Simulation summary

With HSE, we obtain for YBC (space group P-6m2) a volume of 10.5 Å³ per atom.

With r2SCAN+SOC, we obtain for Hf3C2N (space group P-3m1) a volume of 12.2 Å³ per atom.

With N12, we obtain for Pt5Ge (space group P-1) a volume of 15.1 Å³ per atom.

With r2SCAN+D3(BJ), we obtain for Mo2SSe2Te (space group R3m) (biaxially strained by -2.4% in the (0001) plane) a volume of 20.1 Å³ per atom.

Calculations on kawazulite (Bi2Te2Se) with HSE06+D3(BJ) yield a volume of 30.6 Å³ per atom.

Calculations on GaAl2PSb2 (space group P3m1) with GGA-PBEsol yield a volume of 26.1 Å³ per atom.

With r²SCAN, we obtain for BaGaSi (space group P4/nmm) a volume of 27.8 Å³ per atom.

With PET-MAD-S 1.6 (machine-learned potential), we obtain for In4NSb3 (space group P3m1) a volume of 29.7 Å³ per atom.

With PET-OMat-S (machine-learned potential), we obtain for TaWMoP3 (space group R3) a volume of 15.0 Å³ per atom.

With PET-OMAD-S (machine-learned potential), we obtain for CuCdGaS3 (space group Cm) a volume of 20.2 Å³ per atom.

Experimentally, SrTa2O6 (Pnma) has a volume of 13.12 Å³/atom (diffraction). Calculations on SrTa2O6 (space group C2/m) with r²SCAN yield a volume of 14.7 Å³ per atom.

Calculations on Na2LaYTe4 (space group P2/m) with LDA yield a volume of 30.7 Å³ per atom.